Simulation summary

Task: estimate the HSE06 result for the (110) surface of MgCd2Se3 (space group C2/m) (11.2 Å film).
Answer: surface energy 0.4 J/m2

Task: estimate the r2SCAN+D4 result for a neutral rubidium-on-silver antisite (Rb_Ag) in monoclinic RbKAgP (space group P2₁/m, no. 11) (32-atom host supercell).
Answer: calculated widest gap near the Fermi level 1.011 eV and calculated gap between filled and empty levels 1.011 eV

Q: What does rVV10 give for tellurium-site iodine (I_Te) (next to 3 Ge and 3 Sb) in monoclinic GeSb₂Se₂Te₂ (space group Cm, no. 8) (site fraction 1/12)?
A: The substitution energy is -0.2 eV.

Q: What does r²SCAN give for the (010) face of monoclinic Ta₄W₃ (space group Cm, no. 8) (4.8 Å thin film)?
A: The work function is 3.6 eV.

Task: estimate the r2SCAN+D3(BJ)-ATM result for a free-standing 2D crystal of trigonal InSbSe₃ (space group P3m1, no. 156) (3-layer) (remark: doubtful).
Answer: ionization energy 4.5 eV

Q: What does PBEsol give for orthorhombic Zr₈Cr₂FePt (space group C222, no. 21)?
A: The volume is 19 Å³/atom.

Q: What does HSE12s give for the (001) surface of SmScSi (space group I4/mmm) (7.8 Å film)?
A: The net magnetic moment is 2.0 μB/atom.

Task: estimate the PBEsol result for FeCo6Ga5 (space group Cmmm).
Answer: lowest optical phonon at the zone centre (negative if imaginary) 102.7 cm⁻¹

Task: estimate the r2SCAN-L result for tetragonal BaAg₂GaGe (space group P4/nmm, no. 129) (remark: doubtful).
Answer: density of states within about 0.2 eV of the Fermi level 0.512 states/eV per atom

Task: estimate the r2SCAN+D3(BJ) result for a neutral vacancy on the scandium sublattice (V_Sc) in tetragonal Sc₂AgGa₂ (space group P4/mbm, no. 127) (30 atoms per supercell, pure elements as reference).
Answer: formation energy 3.3 eV

Q: What does r²SCAN give for the (001) face of orthorhombic TaIr (space group Pmma, no. 51) (9.6 Å thin film)?
A: The calculated band gap is 0.0 eV.

Task: estimate the SevenNet-l3i5 (machine-learned potential) result for tetragonal Hf₂NbAg (space group P4/mmm, no. 123) (remark: doubtful: it relaxed to a cell whose proportions differ from the given one's by over 8%; without LO-TO splitting).
Answer: highest zone-center phonon frequency 184 cm-1

Q: What does r²SCAN give for a neutral Os vacancy in HfOsP (space group P31m) (27-atom cell, from the pure elements)?
A: The formation energy is 0.7 eV.

Task: estimate the vdW-DF result for monoclinic Nb₂W₄PtAl (space group Pm, no. 6) (remark: doubtful: it includes the strain energy of another functional's geometry).
Answer: formation energy -0.1 eV/atom

Task: estimate the HSE06 result for the (100) face of tetragonal plutonium(III) oxybromide (PuOBr) (space group P4/nmm, no. 129) (4.0 Å thin film).
Answer: ionization energy 5.5 eV

Q: What does LDA give for a (100) film of PdAu (about 9 Å thick ({0001} on the underlying hexagonal axes), with Hg for the outermost Au) (remark: doubtful: the cells may differ in a second way, such as a distortion that only some of them made, so their differences needn't come from the stated change)?
A: The density of states within about 0.2 eV of the Fermi level is 0.551 states/eV per atom.

Q: What does r²SCAN give for tetragonal CsMgBi (space group P4/nmm, no. 129) (remark: without LO-TO splitting)?
A: The highest zone-center phonon frequency is 240 cm-1.

Q: What does LDA give for tantalum-site ruthenium (Ru_Ta) in rhombohedral Ba₂BiTaO₆ (space group R3̄, no. 148) (site fraction 1/4) (remark: doubtful)?
A: The calculated widest gap near the Fermi level is 0.872 eV.
Experiment gives Ba2BiTaO6 (R-3) a band gap of 3.2 eV (film, 40 nm, optical absorption).

Task: estimate the r²SCAN result for copper-site gold (Au_Cu) (site 2 of 2) in tetragonal Cu₃In (space group I4/mmm, no. 139) (site fraction 1/24).
Answer: substitution energy -0.2 eV

Q: What does HSE06 give for trigonal Al₄AsSb₃ (space group P3m1, no. 156)?
A: The formation energy is -0.3 eV/atom.

Q: What does r²SCAN give for the (110) face of tetragonal VHfTaC₃ (space group I4mm, no. 107) (6.6 Å thin film)?
A: The work function is 3.4 eV.

Task: estimate the SOGGA result for oxygen-site bromine (Br_O) (6-fold site) in orthorhombic SrCu₂O₃ (space group Pmmn, no. 59) (site fraction 1/24) (remark: doubtful: it includes the strain energy of another functional's geometry).
Answer: substitution energy 3.2 eV

Task: estimate the HSE06 result for the (110) face of tetragonal Ti₃NbRu₄ (space group P4/mmm, no. 123) (8.7 Å thin film).
Answer: work function 4.6 eV

Q: What does PBEsol give for ruthenium-site cobalt (Co_Ru) in filled skutterudite BaRu₄Sb₁₂ (site fraction 1/8)?
A: The substitution energy is -0.2 eV.

Q: What does HSE06 give for tetragonal MgZn₂Al₂ (space group I4/mmm, no. 139) (remark: doubtful: it includes the strain energy of another functional's geometry)?
A: The formation energy is 0.0 eV/atom.

Q: What does PET-OMat-S (machine-learned potential) give for a neutral vacancy on the sulfur sublattice (V_S) (site 3 of 5) in monoclinic Mg₂Pb₅S₅Se₂ (space group Cm, no. 8) (42 atoms per supercell, pure elements as reference)?
A: The formation energy is 2.0 eV.

Q: What does PET-OMat-S (machine-learned potential) give for tetragonal Ta₄MoCr (space group P4/mmm, no. 123) (remark: without LO-TO splitting)?
A: The highest zone-center phonon frequency is 243 cm-1.

Q: What does HSE06 give for a neutral Te vacancy (site 2 of 4) in Ge3Sb2Se2Te4 (space group Cm) (33-atom cell, from the pure elements) (remark: doubtful: it includes the strain energy of another functional's geometry)?
A: The formation energy is 1.5 eV.

Task: estimate the LDA result for monoclinic Ge₄Bi₃InTe₁₀ (space group Pm, no. 6).
Answer: density of states within about 0.4 eV of the Fermi level 0.236 states/eV per atom

Q: What does HSE06 give for Mn substituting for Cu in Sr2IrCuO6 (space group I4/m) (1 in 5) (remark: not the ground state; doubtful: it includes the strain energy of another functional's geometry)?
A: The substitution energy is -3.4 eV.

Q: What does r2SCAN+rVV10 give for CoNi3GeSi3 (space group R3)?
A: The density of states within about 0.4 eV of the Fermi level is 0.324 states/eV per atom.

Q: What does HSE06 give for lutetium-site titanium (Ti_Lu) in rhombohedral LiLuC₂O₆ (space group R3̄, no. 148) (site fraction 1/4) (remark: doubtful)?
A: The calculated widest gap near the Fermi level is 3.162 eV.